{"formula": "YAlO3", "sg": "Pnma", "xc": "DFT-HSE06", "calculated min. direct gap [eV]": 7.45, "calculated band gap in the presence of spin-orbit coupling [eV]": 7.42, "volumetric mass density [g/cm^3]": 5.37, "signed distance to the hull of all other phases (positive above) [meV/atom]": 7, "lab value": "density = 5.37 g/cm³ (298 K, Ce-activated)"}
{"formula": "As1 Cs2 Na1", "sg": "Cmcm, #63", "xc": "DFT-HSE06", "calculated min. direct gap [eV]": 1.06, "calculated band gap in the presence of spin-orbit coupling [eV]": 0.88}
{"formula": "Ag2 Cd1 S3 Se1 Sn1", "sg": "Cm, #8", "xc": "r2SCAN+rVV10", "calculated min. direct gap [eV]": 0.48}
{"formula": "silver hexafluorotantalate", "sg": "P4₂/mcm, #132", "xc": "DFT-HSE06", "calculated min. direct gap [eV]": 5.56}
{"formula": "Ru1 Sn2 Te2", "sg": "P2₁, #4", "xc": "DFT-HSE06", "calculated min. direct gap [eV]": 1.02, "calculated band gap in the presence of spin-orbit coupling [eV]": 0.75}
{"formula": "silica", "sg": "P-1, #2", "xc": "DFT-HSE06", "calculated min. direct gap [eV]": 7.48, "lab value": "SiO2 (P42/mnm): optical gap = 8.75 eV (single crystal, 290 K, optical absorption threshold)"}
{"formula": "Ce2Si2S7", "sg": "P-1", "xc": "DFT-HSE06", "calculated min. direct gap [eV]": 3.27, "calculated band gap in the presence of spin-orbit coupling [eV]": 3.16}
{"formula": "8H-SiC", "sg": "P63mc", "xc": "DFT-r2SCAN", "calculated min. direct gap [eV]": 3.85, "lab value": "SiC (cubic, F-43m): smallest direct gap = 6.0 eV (300 K)"}